Task: estimate the rev-vdW-DF2 result for CGeSiSn (space group P3m1) (at 3 GPa).
Answer: D(E) averaged from about 0.2 eV below to about 0.2 eV above E_F 0.182 states/eV per atom

Q: What does PET-OMat-S+D3(BJ) (machine-learned potential) give for CdS3Sn (space group R-3)?
A: The average volume per atom is 22.1 Å^3/atom.

Task: estimate the PET-OMat-S (machine-learned potential) result for NbO8Si2Zr (space group I-4m2) (+3.6% [001] uniaxial strain).
Answer: strain energy 14.53 meV/atom and longitudinal stress in uniaxial tension (+) or compression (−) 11.06 GPa

Task: estimate the r2SCAN result for In3NaP4Sr (space group P-43m) (under biaxial strain of +3% in the (001) plane, other dimensions fixed).
Answer: avg. NN distance r_NN 2.705 Å, smallest first-neighbour distance of sodium 2.644 Å and maximum first-shell bond length around sodium 2.644 Å

Task: estimate the PBEsol result for HgSe2Zn (space group P3m1).
Answer: average volume per atom 25.6 Å^3/atom

Task: estimate the LAK result for CrPTi (space group P-62m).
Answer: calculated VBM–CBM gap 0.00 eV

Task: estimate the LDA result for HfSi3C2Ge2 (space group P3m1).
Answer: D(E) averaged from about 0.2 eV below to about 0.2 eV above E_F 0.341 states/eV per atom

Q: What does PBE give for B2La2Ni5 (space group R-3m)?
A: The net spin moment is 0.00 μB/atom.

Task: estimate the LDA result for Br4PbSn (space group P2/m).
Answer: calculated direct band gap 1.971 eV

Q: What does PBE give for ZnV2O6 (space group C2)?
A: The direction-averaged hole mass m_h (harmonic mean) is 2.535 m_e.

Task: estimate the optB88-vdW result for MoSTaTe3 (space group P3m1).
Answer: average volume per atom 25.6 Å^3/atom

Q: What does PET-MAD-S 1.6+D3(BJ) (machine-learned potential) give for In4Se3S (space group P3m1) (+0.75% biaxial strain in the (0001) plane)?
A: The average volume per atom is 28.9 Å^3/atom.

Task: estimate the MACE-MPA-0 (machine-learned potential) result for Ge3Hf2O10 (space group C2/m) (remark: without LO-TO splitting).
Answer: highest optical phonon frequency at Γ 756 1/cm

Task: estimate the PBEsol result for CdMgO4Zn2 (space group P3m1) (under biaxial strain of +2% in the (11-20) plane, other dimensions fixed).
Answer: direction-averaged hole mass m_h (harmonic mean) 0.545 m_e, strain energy 8.383 meV/atom and ⟨σ_∥⟩ (tension positive) 5.233 GPa

Task: estimate the PBEsol result for Si7Sn (space group R3m).
Answer: D_calc 3.028 g/cm^3, avg. NN distance r_NN 2.374 Å, unit cell dimension a 3.932 Å, unit cell dimension c 38.74 Å and average of the 4 shortest interatomic distances from the Sn site 2.522 Å

Task: estimate the PET-MAD-S 1.6+D3(BJ) (machine-learned potential) result for LiOH (lithium hydroxide) (space group P4/nmm) (-2.4% uniaxial deformation along [110], cell otherwise fixed).
Answer: strain energy 1.400 meV/atom and longitudinal stress in uniaxial tension (+) or compression (−) -2.257 GPa

Q: What does PBEsol give for Re3Co5 (space group Pmm2) (-2.4% biaxial strain in the (010) plane)?
A: The D(E) averaged from about 0.2 eV below to about 0.2 eV above E_F is 1.040 states/eV per atom, the spin polarisation in the vicinity of the Fermi level is -22.98 %, the maximum local spin moment is 1.249 Bohr magnetons and the ⟨σ_∥⟩ (tension positive) is -15.90 GPa.

Task: estimate the r2SCAN result for Ag2PbO2 (silver plumbite) (space group C2/c) ((001) plane strained biaxially by -4.5%).
Answer: average volume per atom 16.9 Å^3/atom
Experimentally, unstrained Ag2PbO2 (C2/c) has a volume of 17.30 Å³/atom (diffraction).

Task: estimate the PET-OMat-S (machine-learned potential) result for Br2P2PtZr (space group Pm) (remark: doubtful: it includes the strain energy of another functional's geometry).
Answer: ΔE_f -0.55 eV atom⁻¹

Task: estimate the r2SCAN result for BiMnO3 (bismuth manganite) (space group Pnma).
Answer: maximum local spin moment 3.800 Bohr magnetons
Experiment gives BiMnO3 (monoclinic perovskite, C2) an ordered moment of 3.2 μB (for Mn, 20 K, neutron powder diffraction).

Task: estimate the PBE result for CdSTe3Zn3 (space group Pmm2) (remark: doubtful).
Answer: direction-averaged hole mass m_h (harmonic mean) 0.480 m_e

Q: What does PBE give for Br2CdCsI (space group P4/mmm)?
A: The lowest optical phonon frequency at Γ (imaginary shown as negative) is 17.59 1/cm.

Q: What does LDA give for AlB5N6 (space group R32)?
A: The calculated direct band gap is 3.636 eV.

Q: What does PBEsol give for Pt4S3Se3Te2 (space group Pm) (-1.6% [010] uniaxial strain)?
A: The average volume per atom is 20.6 Å^3/atom.

Q: What does HSE06 give for HfSnO4 (space group P21212) (remark: doubtful: the cells may differ in a second way, such as a distortion that only some of them made, so their differences needn't come from the stated change)?
A: The calculated VBM–CBM gap is 4.82 eV.

Q: What does PET-MAD-S 1.6+D3(BJ) (machine-learned potential) give for cubic ruthenium(VIII) oxide ((111) plane strained biaxially by +2.4%)?
A: The strain energy is 0.706 meV/atom and the ⟨σ_∥⟩ (tension positive) is 0.348 GPa.

Task: estimate the PBE0@PBE result for AlGaSb2 (space group P3m1) (+0.75% [11-20] uniaxial strain).
Answer: calculated VBM–CBM gap 1.51 eV

Q: What does HSEsol give for AlCu2GaO4 (space group P-3m1)?
A: The calculated VBM–CBM gap is 2.88 eV.
Experiment gives CuAl0.5Ga0.5O2 (alloy, R-3m) a band gap of 2.84 eV (optical absorption).

Task: estimate the PET-OMAD-S+D3(BJ) (machine-learned potential) result for Sb2Te3 (space group Pnma) (+2.4% uniaxial strain along [001]).
Answer: average volume per atom 29.5 Å^3/atom
Experiment gives unstrained Sb2Te3 (R-3m) a volume of 31.97 Å³/atom (302 K, diffraction).

Task: estimate the optB88-vdW result for Al4Ni3Pd (space group P4/mmm).
Answer: ΔE_f -0.70 eV atom⁻¹

Task: estimate the PBE result for NbS2Se2V (space group P3m1) (lattice parameters set to MoNbS2Se2 values).
Answer: D(E) averaged from about 0.2 eV below to about 0.2 eV above E_F 0.605 states/eV per atom, spin polarisation in the vicinity of the Fermi level -15.83 % and maximum local spin moment 0.905 Bohr magnetons

Task: estimate the r2SCAN result for CSi7 (space group Amm2) ((100) plane strained biaxially by +2.4%).
Answer: maximum first-shell bond length around carbon 2.135 Å and out-of-plane strain ε_⊥ for the (100) orientation -1.084 %